First-principles data

As measured, BaS (Fm-3m) has a = 6.37 Å (rocksalt, 298 K) and a density of 4200 kg/m³ (298 K).
Q: What does DFT-r2SCAN give for rock-salt BaS?
A: The lattice constant a is 6.422 Å, the density is 4.249 g/cm³, the mean distance to the nearest neighbour is 3.211 Å, the shortest distance from S to its first shell of neighbours is 3.211 Å and the longest distance from S to its first shell of neighbours is 3.211 Å.

Task: estimate the DFT-PBEsol result for Mo3CrN4 (P-3m1).
Answer: lattice constant a 2.798 Å, lattice constant c 11.00 Å, density 8.814 g/cm³, mean distance to the nearest neighbour 2.106 Å, shortest distance from N to its first shell of neighbours 2.029 Å and longest distance from N to its first shell of neighbours 2.155 Å

Measurements on CuF2 (P21/c) find a = 3.302, b = 4.56, c = 5.352 Å (295 K, powder X-ray diffraction, on the paper's own axes) and a density of 4.85 g/cm³.
Task: estimate the DFT-PBE result for monoclinic CuF₂ (remark: not the ground state).
Answer: lattice constant a 3.347 Å, lattice constant b 4.614 Å, lattice constant c 5.409 Å, density 4.672 g/cm³, mean distance to the nearest neighbour 1.950 Å and β of the conventional cell 120.2 °

Q: What does DFT-PBEsol give for ordered CdS₀.₇₅Te₀.₂₅ (Cm)?
A: The lattice constant a is 15.62 Å, the lattice constant b is 4.237 Å, the lattice constant c is 7.303 Å, the density is 5.232 g/cm³, the mean distance to the nearest neighbour is 2.557 Å and the β of the conventional cell is 117.8 °.

Q: What does DFT-PBE give for Nd₂Pt₃Ni₄In₁₆ (Cmmm)?
A: The lattice constant a is 12.17 Å, the lattice constant b is 20.23 Å and the lattice constant c is 4.420 Å.

In the lab, K2AgVSe4 (Fddd) shows a = 5.972, b = 13.302, c = 23.099 Å (diffraction, on the paper's own axes).
Q: What does DFT-PBEsol give for K₂AgVSe₄ (Fddd) (-2% biaxial strain in the (001) plane)?
A: The lattice constant a is 5.758 Å, the lattice constant b is 12.92 Å, the lattice constant c is 23.22 Å, the density is 4.251 g/cm³, the mean distance to the nearest neighbour is 2.572 Å and the shortest distance from V to its first shell of neighbours is 2.303 Å.

Q: What does DFT-PBE give for Mg10TlGa (C2) (-3% biaxial strain in the (001) plane)?
A: The lattice constant a is 10.48 Å, the lattice constant b is 5.346 Å, the lattice constant c is 9.855 Å, the density is 3.259 g/cm³, the mean distance to the nearest neighbour is 3.051 Å and the shortest distance from Ga to its first shell of neighbours is 3.041 Å.

Task: estimate the PBE+U result for CsRb2MnF6 (P-1).
Answer: lattice constant a 6.186 Å, lattice constant b 6.675 Å and lattice constant c 6.690 Å

In the lab, TiSi (orthorhombic, Pnma) shows a density of 4.34 g/cm³ (printed as specific gravity).
Task: estimate the DFT-PBEsol result for TiSi (Cmmm).
Answer: lattice constant a 3.616 Å, lattice constant b 4.128 Å, lattice constant c 3.786 Å, density 4.464 g/cm³ and mean distance to the nearest neighbour 2.618 Å

Task: estimate the DFT-PBEsol result for Hf₅CN₄ (R3̄m).
Answer: lattice constant a 3.197 Å, lattice constant c 39.02 Å, density 13.86 g/cm³, mean distance to the nearest neighbour 2.248 Å, shortest distance from N to its first shell of neighbours 2.242 Å and longest distance from N to its first shell of neighbours 2.292 Å

Q: What does DFT-PBE give for Ti3VSi8 (Cm)?
A: The lattice constant a is 7.025 Å, the lattice constant b is 7.156 Å, the lattice constant c is 6.918 Å, the density is 4.139 g/cm³, the mean distance to the nearest neighbour is 2.490 Å and the β of the conventional cell is 104.7 °.

Experimentally, Sn (white tin, I41/amd) has a density of 7.3 g/cm³ (293 K).
Task: estimate the rev-vdW-DF2 result for simple cubic Sn.
Answer: lattice constant a 3.070 Å, density 6.811 g/cm³, mean distance to the nearest neighbour 3.070 Å and shortest distance from Sn to another atom 3.070 Å

Q: What does DFT-PBEsol give for Pb₂HfNbO₆ (P4/mmm) (+2.4% biaxial strain in the (110) plane)?
A: The lattice constant a is 5.790 Å, the lattice constant c is 4.173 Å, the density is 9.287 g/cm³, the mean distance to the nearest neighbour is 2.203 Å, the shortest distance from Hf to its first shell of neighbours is 2.046 Å and the longest distance from Hf to its first shell of neighbours is 2.113 Å.

Measurements on unstrained NaSb (monoclinic, P21/c) find a density of 4.03 g/cm³ (calculated density).
Q: What does DFT-PBEsol give for NaSb (P4/mmm) (+2% biaxial strain in the (001) plane)?
A: The lattice constant a is 3.302 Å, the lattice constant c is 4.772 Å, the density is 4.619 g/cm³, the mean distance to the nearest neighbour is 3.302 Å, the shortest distance from Sb to its first shell of neighbours is 3.302 Å and the longest distance from Sb to its first shell of neighbours is 3.338 Å.

Task: estimate the rev-vdW-DF2 result for TaNBr (R3m) (at 1 GPa).
Answer: lattice constant a 3.165 Å, lattice constant c 32.90 Å, density 9.598 g/cm³, mean distance to the nearest neighbour 2.385 Å and mean distance from the N site to its 3 nearest neighbours 2.134 Å

Task: estimate the DFT-PBEsol result for EuNb₂O₆ (P4/mmm) (-1% uniaxial strain along [001]).
Answer: lattice constant a 3.928 Å, lattice constant c 7.845 Å, density 5.950 g/cm³, mean distance to the nearest neighbour 2.032 Å, shortest distance from Nb to its first shell of neighbours 1.899 Å and longest distance from Nb to its first shell of neighbours 2.024 Å

Task: estimate the DFT-PBEsol result for TiW₄ (Fmmm) (+0.8% biaxial strain in the (001) plane).
Answer: lattice constant a 3.171 Å, lattice constant b 4.514 Å, lattice constant c 22.14 Å, density 16.42 g/cm³, mean distance to the nearest neighbour 2.718 Å and shortest distance from W to its first shell of neighbours 2.715 Å

Q: What does DFT-PBE give for Co₃NiSi₈ (Pmmm) (+4.5% uniaxial strain along [100])?
A: The lattice constant a is 3.963 Å, the lattice constant b is 5.236 Å, the lattice constant c is 7.609 Å, the density is 4.839 g/cm³, the mean distance to the nearest neighbour is 2.312 Å and the shortest distance from Ni to its first shell of neighbours is 2.353 Å.

Task: estimate the PBE+U result for CsScV₂O₇ (Pmc2₁).
Answer: lattice constant a 10.75 Å, lattice constant b 5.087 Å and lattice constant c 5.338 Å

Q: What does DFT-PBEsol give for Mo₄Cr₂CN₅ (P3m1) (-1.2% biaxial strain in the (0001) plane)?
A: The lattice constant a is 2.760 Å, the lattice constant c is 16.53 Å, the density is 8.678 g/cm³, the mean distance to the nearest neighbour is 2.092 Å, the shortest distance from Cr to its first shell of neighbours is 2.013 Å and the longest distance from Cr to its first shell of neighbours is 2.041 Å.

Q: What does DFT-PBEsol give for Tl₃Br₂I (P6̄m2)?
A: The lattice constant a is 4.530 Å, the lattice constant c is 12.37 Å, the density is 6.799 g/cm³, the mean distance to the nearest neighbour is 3.303 Å, the shortest distance from Tl to its first shell of neighbours is 3.274 Å and the longest distance from Tl to its first shell of neighbours is 3.424 Å.

Q: What does rev-vdW-DF2 give for Pb₃GeSe₄ (Cm) (at 3 GPa)?
A: The lattice constant a is 5.989 Å, the lattice constant b is 5.960 Å, the lattice constant c is 11.94 Å, the density is 7.872 g/cm³, the mean distance to the nearest neighbour is 2.836 Å and the mean distance from the Se site to its first shell of neighbours is 2.932 Å.

Q: What does DFT-PBEsol give for Pb₅CdTe₆ (C2/m) (-2% uniaxial strain along [100])?
A: The lattice constant a is 7.641 Å, the lattice constant b is 13.58 Å, the lattice constant c is 7.887 Å, the density is 8.245 g/cm³, the mean distance to the nearest neighbour is 3.106 Å and the shortest distance from Cd to its first shell of neighbours is 3.053 Å.

Task: estimate the DFT-r2SCAN result for KBiHf₂O₆ (Pmm2) (-1.5% uniaxial strain along [010]).
Answer: lattice constant a 4.093 Å, lattice constant b 8.152 Å, lattice constant c 4.165 Å, density 8.376 g/cm³, mean distance to the nearest neighbour 2.132 Å and shortest distance from Hf to its first shell of neighbours 1.982 Å

Q: What does rev-vdW-DF2 give for TaMoSe₄ (P6̄m2) (+1.2% biaxial strain in the (0001) plane)?
A: The lattice constant a is 3.418 Å, the lattice constant c is 12.87 Å, the density is 7.558 g/cm³, the mean distance to the nearest neighbour is 2.582 Å, the shortest distance from Se to its first shell of neighbours is 2.564 Å and the longest distance from Se to its first shell of neighbours is 2.600 Å.

Task: estimate the DFT-PBEsol result for ordered PbZr₀.₅Ti₀.₅O₃ (I4mm) (-0.8% biaxial strain in the (001) plane).
Answer: lattice constant a 5.624 Å, lattice constant c 8.398 Å, density 8.120 g/cm³, mean distance to the nearest neighbour 2.042 Å, shortest distance from Ti to its first shell of neighbours 1.823 Å and longest distance from Ti to its first shell of neighbours 2.240 Å

Task: estimate the DFT-PBE result for Pb₆SnSe₇ (I4/mmm) (-1% uniaxial strain along [001]).
Answer: lattice constant a 4.386 Å, lattice constant c 42.94 Å, density 7.697 g/cm³, mean distance to the nearest neighbour 3.052 Å, shortest distance from Se to its first shell of neighbours 3.007 Å and longest distance from Se to its first shell of neighbours 3.107 Å

Task: estimate the DFT-PBE result for Pr₂Ni₃Sn₆ (I4mm).
Answer: lattice constant a 4.455 Å and lattice constant c 25.61 Å

In the lab, Bi4Si3O12 (I-43d) shows a = 10.287 Å (diffraction) and a density of 6.6 g/cm³ (eulytite, 298 K).
Task: estimate the DFT-PBEsol result for eulytite (Bi₄Si₃O₁₂).
Answer: lattice constant a 10.29 Å, density 6.774 g/cm³ and mean distance to the nearest neighbour 1.762 Å

Task: estimate the DFT-PBEsol result for CoNi₃Ge₂Si₂ (Pm).
Answer: lattice constant a 5.249 Å, lattice constant b 3.278 Å, lattice constant c 5.745 Å, density 7.333 g/cm³, mean distance to the nearest neighbour 2.285 Å and β of the conventional cell 90.17 °

Q: What does PBE+U give for Cs₂AgV₃F₁₂ (R3̄m)?
A: The lattice constant a is 7.655 Å and the lattice constant c is 18.88 Å.

Task: estimate the DFT-PBEsol result for FeNiBP (Pm).
Answer: lattice constant a 4.091 Å, lattice constant b 3.219 Å, lattice constant c 5.742 Å, density 6.873 g/cm³, mean distance to the nearest neighbour 2.049 Å and β of the conventional cell 92.70 °